Calculated properties

With HSE06, we obtain for antifluorite rubidium telluride (-3% uniaxial deformation along [001]) a calculated minimum direct band gap of 2.795 eV.

Calculations on NbIr3 (space group Pm-3m) with SCAN yield an average DOS within approximately ±0.2 eV of the Fermi level of 0.326 states/eV per atom and a Fermi velocity averaged over the Fermi surface of 6.750 10⁵ m/s.

Measurements on Ir (Fm-3m) at ambient pressure find a volume of 14.15 Å³/atom (diffraction). With r2SCAN, we obtain for fcc iridium (at 2.5 GPa) a V/N of 14.1 Å^3/atom.

In the lab, unstrained AlSb (sphalerite, F-43m) shows a band gap of 1.6 eV (298 K). Calculations on zinc-blende aluminum antimonide (+1.5% uniaxial deformation along [001]) with SCAN yield a calculated band gap Eg of 1.33 eV.

Calculations on Cd2STe (space group R-3m, No. 166) with PBEsol yield a V/N of 23.3 Å^3/atom.

Calculations on NaNCO (space group R3m) (+2% biaxial strain in the (0001) plane) with PBE yield a calculated minimum direct band gap of 4.718 eV.

Calculations on ceria (cerium dioxide) (space group Fm-3m, No. 225) (-0.75% (001) biaxial strain) with r2SCAN (remark: doubtful) yield an electron band mass of 3.21 m_0.

When unstrained NbN (P-6m2) is measured, the volume is 10.44 Å³/atom (diffraction). With revPBE, we obtain for WC-type niobium mononitride (+1% (11-20) biaxial strain) a V/N of 11.2 Å^3/atom.

Calculations on W2IrPt (space group Pmm2) with revPBE yield an average DOS within approximately ±0.2 eV of the Fermi level of 0.473 states/eV per atom and a Fermi velocity averaged over the Fermi surface of 5.545 10⁵ m/s.

Calculations on lithium metal (space group Im-3m, No. 229) (under biaxial strain of -2.25% in the (111) plane, other dimensions fixed) with LDA yield a basal-plane ρλ of 9.081 10⁻¹⁶ Ω m², a ρ × λ parallel to the c axis of 9.216 10⁻¹⁶ Ω m², a strain energy per atom of 2.415 meV atom⁻¹ and an average in-plane stress (σxx + σyy)/2 (tensile > 0) of -1.018 GPa.

Measurements on unstrained Sn (α, Fd-3m) find a band gap of 0.0 eV (300 K). With PBEsol, we obtain for α-Sn (space group Fd-3m) (+2.4% biaxial strain in the (111) plane, other dimensions held) a calculated band gap Eg of 0.00 eV.

With PET-MAD-S 1.6 (machine-learned potential), we obtain for Ta2HfCN2 (space group P3m1, No. 156) a frequency of the lowest Γ-point optical mode (negative values denote imaginary frequencies) of 94.11 1/cm.

In the lab, LiAlO2 (P41212) shows a formation enthalpy of -1190 kJ/mol, or -3.08 eV/atom (298 K, Kubaschewski's thermochemical tables). Calculations on δ-lithium aluminum oxide with r2SCAN yield an enthalpy of formation of -3.00 eV/atom.

In the lab, Y (P63/mmc) shows a volume of 33.79 Å³/atom (diffraction). With r²SCAN+rVV10, we obtain for hcp yttrium (space group P6_3/mmc, No. 194) a V/N of 33.1 Å^3/atom.

Calculations on GaInScN3 (space group P3m1, No. 156) with PET-MAD-S 1.6+D3(BJ) (machine-learned potential) yield a C44 of 102.1 GPa, a Poisson's ratio from the Hill-averaged bulk and shear moduli of 0.288, a polycrystalline longitudinal sound velocity of 7.344 km/s, a polycrystalline transverse sound velocity of 4.005 km/s and a θD^el of 599.3 K.

Calculations on AlBPSb (space group P3m1) (+1.6% uniaxial strain along [0001]) with PBEsol yield a cell parameter a of 3.740 Å, a lattice constant c of 6.435 Å, a crystallographic density Dx of 4.058 g cm⁻³, a ⟨dNN⟩ of 2.162 Å, a shortest B–neighbor distance in the first coordination shell of 2.000 Å and a distance from B to its farthest first-shell neighbor of 2.000 Å.

Calculations on AlCuAg (space group F-43m, No. 216) with PBEsol (remark: without LO-TO splitting) yield a top zone-centre optical mode of 244 1/cm.

Calculations on Zr2MoC (space group P63/mmc) with PBEsol yield a V/N of 15.9 Å^3/atom.

Calculations on YAlN2 (space group P3m1) with PBEsol yield a crystallographic density Dx of 4.239 g cm⁻³, a ⟨dNN⟩ of 1.978 Å, a cell parameter a of 3.460 Å, a lattice constant c of 5.439 Å and an average nearest-neighbor distance at the 4-coordinate Y site of 2.187 Å.

Calculations on InAl3 (space group I4/mmm, No. 139) with PBE yield a calculated band gap Eg of 0.00 eV.

With PBEsol, we obtain for Ni2Si (space group I4/mmm) (on the lattice of Pt2Si) a ⟨dNN⟩ of 2.463 Å and an average nearest-neighbor distance at the 10-coordinate Ni site of 2.691 Å.

Calculations on zinc-blende aluminium phosphide (space group F-43m, No. 216) (-1.5% (001) biaxial strain) with LDA (VWN) yield an electron band mass of 0.32 m_0.

Calculations on Zn3MgF8 (space group Immm, No. 71) with PBE+D3(BJ) (remark: doubtful) yield a mh* (harmonic average over directions) of 1.921 m_0.

With PBE, we obtain for B2 ScAg (space group Pm-3m) an average DOS within approximately ±0.2 eV of the Fermi level of 0.839 states/eV per atom and a Fermi velocity averaged over the Fermi surface of 4.461 10⁵ m/s.